Simulation summary

tetragonal PdSi (P4/nmm) / DFT (PBE) / V/N 14.5 Å^3/atom [measured: PdSi (Pnma): volume = 14.65 Å³/atom (diffraction)]
Hf2GeSiO8 (Imm2) / MACE-MPA-0 (machine-learned potential) / V/N 10.7 Å^3/atom
vacancy-ordered double perovskite Cs$_2$TeBr$_6$ (Fm$\bar{3}$m) / SCAN / V/N 36.9 Å^3/atom [measured: volume = 35.85 Å³/atom (diffraction)]
tetragonal SnCs$_2$Br$_2$I$_4$ (I4/mmm) / SevenNet-l3i5+D3(BJ) (machine-learned potential) / V/N 41.0 Å^3/atom
orthorhombic Ti$_2$CO$_6$ (C222) / DFT (PBEsol) / V/N 15.1 Å^3/atom
hexagonal ordered Si$_{0.5}$Ge$_{0.5}$ (P6$_3$mc) / GFN1-xTB (tight binding) / V/N 23.1 Å^3/atom
hexagonal Ge (P6$_3$/mmc) / DFT (PBEsol) / V/N 18.5 Å^3/atom [measured: Ge (Fd-3m): volume = 22.64 Å³/atom (298 K, diffraction)]
rhombohedral ordered Sn$_{2.5}$Ge$_{0.5}$C$_2$ (R3m) / DFT (PBEsol) / V/N 18.0 Å^3/atom